| Crystal | Symmetry | System | Functional | Remark | Result | lab value |
|---|---|---|---|---|---|---|
| Pt1 S4 Sn1 | C2/m, #12 | - | PBE+D3(BJ) | - | lowest optical phonon at the zone centre (negative if imaginary) 94.76 cm⁻¹; mean electronic relative permittivity 11.07; long-wavelength refractive index (mean over directions) 3.328 | - |
| Nb1 Re1 S2 Se2 | R3m, #160 | - | PBE+D3(BJ) | - | lattice constant a 3.318 Å; lattice constant c 35.01 Å; density 7.478 g/cm³; mean distance to the nearest neighbour 2.468 Å; shortest distance from S to its first shell of neighbours 2.394 Å; longest distance from S to its first shell of neighbours 2.457 Å | - |
| andalusite (Al2SiO5) | - | under uniaxial strain of +4.5% in the [001] direction | DFT (PBEsol) | - | lattice constant a 7.652 Å; lattice constant b 7.848 Å; lattice constant c 5.835 Å; density 3.072 g/cm³; mean distance to the nearest neighbour 1.716 Å; shortest distance from O to its first shell of neighbours 1.631 Å | Al2SiO5 (andalusite, Pnnm): a = 7.798, b = 7.903 Å (single crystal, 298 K, Pnnm setting, single-crystal X-ray diffraction, on the paper's own axes); unstrained Al2SiO5 (andalusite, Pnnm): density 3.2 g/cm³ (approximate) |
| Hf1 Nb3 O8 | Cmmm, #65 | - | DFT (PBE) | - | density of states within about 0.4 eV of the Fermi level 0.581 states/eV per atom | - |
| Nb1 O6 Pb2 Sb1 | Pmm2, #25 | - | DFT (r2SCAN) | - | mean electron mass 0.50 m_e | - |
| Cd1 Hg2 Te3 | C2, #5 | - | HSE06@PBE | - | calculated band gap 1.16 eV | - |
| YLuSi2O7 | C2 | - | LAK | - | hole mass (harmonic mean over directions) 2.598 m_e | - |
| SnGeO4 | Cmmm | - | CHGNet 0.3.0 (machine-learned potential) | without LO-TO splitting | top optical phonon 734 cm-1 | - |
| Fe4 Hf1 Nb1 | F-43m, #216 | - | DFT (PBE) | - | energy of formation -0.24 eV/atom | - |
| As1 Nb2 P3 Ta2 | Cm, #8 | (010) biaxial strain, ε = -1.2% | PET-MAD-S 1.6 (machine-learned potential) | - | energy relative to the unstrained cell 4.416 meV/atom; mean in-plane stress, positive in tension -3.705 GPa | - |
| rutile TiO2 | P42/mnm, #136 | - | DFT (PBEsol) | doubtful; without LO-TO splitting | top optical phonon 794 cm-1 | highest zone-centre phonon 826 cm⁻¹ (rutile, Raman) |
| Ge5 Si9 | R3m, #160 | - | Tersoff (force field) | - | shear modulus (Hill average) 55.05 GPa; Young's modulus (Hill average) 137.1 GPa; elastic constant C11 172.0 GPa; elastic constant C12 53.68 GPa; elastic constant C13 43.37 GPa; elastic constant C33 180.2 GPa | - |